crystal, symmetry, system, theory, result, measured
EuO3Ti, Imma, -, DFT-r2SCAN, maximum local moment m_max 6.56 μB; magnetization 0.00 T; absolute value of the spin polarization at EF 0.0 %; FM stabilisation energy against the most favourable competing order -5 meV per magnetic atom, "EuO3Ti (perovskite, slightly tetragonal at low temperature, I4/mcm): saturation moment per atom 1.346 μB (powder, SQUID magnetometry)"
CaNaO4Sb, P2/m, compare: mixture, DFT-PBEsol, GGA-PBEsol atomic volume 12.71 Å³/atom; E_f (PBEsol) -2.095 eV per atom, -
MgBe5P4, P-4m2, -, DFT-r2SCAN, E_f -0.29 eV per atom, -
Al2F9Mo, P-3m1, -, r²SCAN+U, D_calc 3.32 g/cc; E_hull (compound itself excluded from the hull) 32 meV/atom, -
KRbSn2, C2/c, -, DFT-r2SCAN, net spin moment 0.00 Bohr magnetons per atom, -
NaNiZr2F11, C2/m, -, r²SCAN+U, V/N 14.1 Å³/atom, "volume 13.85 Å³/atom (293 K, diffraction)"
LuGeCl7, P-3, -, a fit to the RPA's screening (on r²SCAN's bands), screening parameter μ 1.20 Å⁻¹, -
C3Ru2Sc3, Cmcm, -, DFT-r2SCAN, net spin moment 0.00 Bohr magnetons per atom, -
OsGa2, Fddd, -, DFT-r2SCAN, net spin moment 0.00 Bohr magnetons per atom, -
CrF6Pd, P-1, -, DFT-r2SCAN, maximum local moment m_max 2.18 μB; magnetization 0.00 T; FM stabilisation energy against the most favourable competing order -21 meV per magnetic atom, -
F6MnPo, Fm-3m, -, PBE+U, net spin moment 0.00 Bohr magnetons per atom, -
LiFeF4, Pbcn, -, DFT-HSE06, net spin moment 0.00 Bohr magnetons per atom, -
AsLiRu4V2, P4/mmm, -, DFT-r2SCAN, D_calc 9.43 g/cc; crystal binding energy relative to isolated atoms 5.18 eV per atom; electronic density of states at the Fermi level N(EF) 0.13 per eV per atom, -
CLa2Te, R-3m, -, DFT-r2SCAN, D_calc 6.36 g/cc; crystal binding energy relative to isolated atoms 5.41 eV per atom, -
YIrSi, Pnma, -, DFT-r2SCAN, V/N 17.9 Å³/atom, -
UTaB4, Cmmm, -, DFT-PBE, computed bandgap 0.00 eV, -